First-principles data

Within r²SCAN+rVV10, BaCaSn (Pnma) (gap: own, wavelength: 589, thickness: 500) is found to have an optical anisotropy Δn (589 nm) of 0.793. Au₃KTe₂ (P3̄m1) was studied in an independent-particle absorption spectrum (r²SCAN+rVV10, shifted to HSE06's gap), where its optical anisotropy Δn (589 nm) equals 0.469, its refractive index at a wavelength of 589 nm equals 3.60 and its calculated offset of the absorption edge above E_g equals 0.70 eV. CCuNaO₃ (P2₁/m) was studied in an independent-particle absorption spectrum (r²SCAN+rVV10, shifted to HSE06's gap), where its optical anisotropy Δn (589 nm) equals 0.358, its refractive index at a wavelength of 589 nm equals 1.93 and its calculated offset of the absorption edge above E_g equals 0.48 eV. HfO₂Se₂Zr (R3) was studied in an independent-particle absorption spectrum (r²SCAN, shifted to HSE06's gap), where its optical anisotropy Δn (589 nm) equals 0.002, its refractive index at a wavelength of 589 nm equals 2.89 and its calculated offset of the absorption edge above E_g equals 0.49 eV. F₉Hg₆PTe₄ (P1) was studied in an independent-particle absorption spectrum (r²SCAN, shifted to HSE06's gap), where its optical anisotropy Δn (589 nm) equals 0.163, its refractive index at a wavelength of 589 nm equals 2.10 and its calculated offset of the absorption edge above E_g equals 0.54 eV. Within an independent-particle absorption spectrum (r²SCAN, shifted to HSE06's gap), As₆O₇Si₂ (R3̄) is found to have an optical anisotropy Δn (589 nm) of 0.376, a refractive index at a wavelength of 589 nm of 2.10 and a calculated offset of the absorption edge above E_g of 0.18 eV. CuK₂P (Cmcm) (gap: own, wavelength: 589, thickness: 500) was studied in r²SCAN+rVV10, where its optical anisotropy Δn (589 nm) equals 1.424. Within an independent-particle absorption spectrum (r²SCAN, shifted to HSE06's gap), AlLi₃SrTe₄ (P4̄3m) is found to have an optical anisotropy Δn (589 nm) of 0.000, a refractive index at a wavelength of 589 nm of 2.32 and a calculated offset of the absorption edge above E_g of 0.39 eV. Br₆Cd₂Hg (C222) was studied in an independent-particle absorption spectrum (r²SCAN+rVV10, shifted to HSE06's gap), where its optical anisotropy Δn (589 nm) equals 0.044, its refractive index at a wavelength of 589 nm equals 2.04 and its calculated offset of the absorption edge above E_g equals 0.03 eV. Within an independent-particle absorption spectrum (r²SCAN, shifted to HSE06's gap), Ca₂P₂S₆ (P2₁/c) is found to have an optical anisotropy Δn (589 nm) of 0.070, a refractive index at a wavelength of 589 nm of 2.36 and a calculated offset of the absorption edge above E_g of 0.13 eV. Within an independent-particle absorption spectrum (r²SCAN, shifted to HSE06's gap), cubic O₄SnW is found to have an optical anisotropy Δn (589 nm) of 0.000, a refractive index at a wavelength of 589 nm of 2.12 and a calculated offset of the absorption edge above E_g of 0.02 eV. Within an independent-particle absorption spectrum (r²SCAN, shifted to HSE06's gap), LiO₆ReSr₂ (R3̄) is found to have an optical anisotropy Δn (589 nm) of 0.000, a refractive index at a wavelength of 589 nm of 2.34 and a calculated offset of the absorption edge above E_g of 0.34 eV. F₂O₃Rb₆Te₂ (P3m1) was studied in an independent-particle absorption spectrum (r²SCAN, shifted to HSE06's gap), where its optical anisotropy Δn (589 nm) equals 0.072, its refractive index at a wavelength of 589 nm equals 1.87 and its calculated offset of the absorption edge above E_g equals 0.00 eV. O₇Sn₂Ta₂ (Cc) was studied in an independent-particle absorption spectrum (r²SCAN, shifted to HSE06's gap), where its optical anisotropy Δn (589 nm) equals 0.051, its refractive index at a wavelength of 589 nm equals 2.55 and its calculated offset of the absorption edge above E_g equals 0.14 eV. Al₂AsGaSe₃ (Cm) was studied in an independent-particle absorption spectrum (r²SCAN+rVV10, shifted to HSE06's gap), where its optical anisotropy Δn (589 nm) equals 0.098, its refractive index at a wavelength of 589 nm equals 2.78 and its calculated offset of the absorption edge above E_g equals 0.53 eV. Within an independent-particle absorption spectrum (r²SCAN, shifted to HSE06's gap), CdCsSe₃Y (Cmcm) is found to have an optical anisotropy Δn (589 nm) of 0.166, a refractive index at a wavelength of 589 nm of 2.42 and a calculated offset of the absorption edge above E_g of 0.10 eV. Within an independent-particle absorption spectrum (r²SCAN+rVV10, shifted to HSE06's gap), MoO₆Sc₂ (P312) is found to have an optical anisotropy Δn (589 nm) of 0.069, a refractive index at a wavelength of 589 nm of 2.47 and a calculated offset of the absorption edge above E_g of 0.00 eV. Within an independent-particle absorption spectrum (r²SCAN+rVV10, shifted to HSE06's gap), ClFNbO (C2) is found to have an optical anisotropy Δn (589 nm) of 0.584, a refractive index at a wavelength of 589 nm of 2.27 and a calculated offset of the absorption edge above E_g of 0.27 eV. CaNaNbS₄ (Pnma) was studied in an independent-particle absorption spectrum (r²SCAN+rVV10, shifted to HSE06's gap), where its optical anisotropy Δn (589 nm) equals 0.131, its refractive index at a wavelength of 589 nm equals 2.40 and its calculated offset of the absorption edge above E_g equals 0.10 eV. BeF₄OSn₂ (P1̄) was studied in an independent-particle absorption spectrum (r²SCAN+rVV10, shifted to HSE06's gap), where its optical anisotropy Δn (589 nm) equals 0.085, its refractive index at a wavelength of 589 nm equals 1.96 and its calculated offset of the absorption edge above E_g equals 0.20 eV. In the lab, SrTe (Fm-3m) shows a refractive index of 2.41 (at 589 nm). Within an independent-particle absorption spectrum (r²SCAN, shifted to HSE06's gap), rock-salt SrTe (Fm3̄m) is found to have an optical anisotropy Δn (589 nm) of 0.000, a refractive index at a wavelength of 589 nm of 2.46 and a calculated offset of the absorption edge above E_g of 0.80 eV. Cl₇Nb₃Te (P3̄m1) was studied in an independent-particle absorption spectrum (r²SCAN+rVV10, shifted to HSE06's gap), where its optical anisotropy Δn (589 nm) equals 0.050, its refractive index at a wavelength of 589 nm equals 2.43 and its calculated offset of the absorption edge above E_g equals 0.02 eV. Be₄I₅Sb (Pmm2) was studied in an independent-particle absorption spectrum (r²SCAN+rVV10, shifted to HSE06's gap), where its optical anisotropy Δn (589 nm) equals 0.031, its refractive index at a wavelength of 589 nm equals 2.40 and its calculated offset of the absorption edge above E_g equals 1.41 eV. gamma-SnF2 (P41212) was studied in an independent-particle absorption spectrum (r²SCAN, shifted to HSE06's gap), where its optical anisotropy Δn (589 nm) equals 0.035, its refractive index at a wavelength of 589 nm equals 1.86 and its calculated offset of the absorption edge above E_g equals 0.70 eV. Ge₂S₅Sr (Fd3̄m) was studied in an independent-particle absorption spectrum (r²SCAN+rVV10, shifted to HSE06's gap), where its optical anisotropy Δn (589 nm) equals 0.000. Within an independent-particle absorption spectrum (r²SCAN+rVV10, shifted to HSE06's gap), Br₂F₅SbSr (P1̄) is found to have an optical anisotropy Δn (589 nm) of 0.889, a refractive index at a wavelength of 589 nm of 2.13 and a calculated offset of the absorption edge above E_g of 0.08 eV. CaAc2HfS6 (P21/c) was studied in an independent-particle absorption spectrum (r²SCAN, shifted to HSE06's gap), where its optical anisotropy Δn (589 nm) equals 0.057, its refractive index at a wavelength of 589 nm equals 2.57 and its calculated offset of the absorption edge above E_g equals 0.16 eV. Ba₁₀Cl₃I₉Te₈ (P4) was studied in an independent-particle absorption spectrum (r²SCAN+rVV10, shifted to HSE06's gap), where its optical anisotropy Δn (589 nm) equals 1.470, its refractive index at a wavelength of 589 nm equals 3.34 and its calculated offset of the absorption edge above E_g equals 0.04 eV. In₂Sn₁₇ (P1) was studied in an independent-particle absorption spectrum (r²SCAN+rVV10, shifted to HSE06's gap), where its optical anisotropy Δn (589 nm) equals 0.628, its refractive index at a wavelength of 589 nm equals 4.67 and its calculated offset of the absorption edge above E_g equals 0.16 eV. Cs₂Ni₃S₄ (Fmmm) was studied in an independent-particle absorption spectrum (r²SCAN+rVV10, shifted to HSE06's gap), where its optical anisotropy Δn (589 nm) equals 0.200, its refractive index at a wavelength of 589 nm equals 2.58 and its calculated offset of the absorption edge above E_g equals 0.41 eV. Within an independent-particle absorption spectrum (r²SCAN+rVV10, shifted to HSE06's gap), CsS₃Ta (P6₃mc) is found to have an optical anisotropy Δn (589 nm) of 0.762, a refractive index at a wavelength of 589 nm of 2.72 and a calculated offset of the absorption edge above E_g of 0.60 eV. In experiments on CdP2 (P43212), the refractive index is 3.422 (single crystal, at 632.8 nm, in the basal plane, 293 K). Within an independent-particle absorption spectrum (r²SCAN+rVV10, shifted to HSE06's gap), CdP₂ (Pna2₁) is found to have an optical anisotropy Δn (589 nm) of 0.111, a refractive index at a wavelength of 589 nm of 3.26 and a calculated offset of the absorption edge above E_g of 0.39 eV.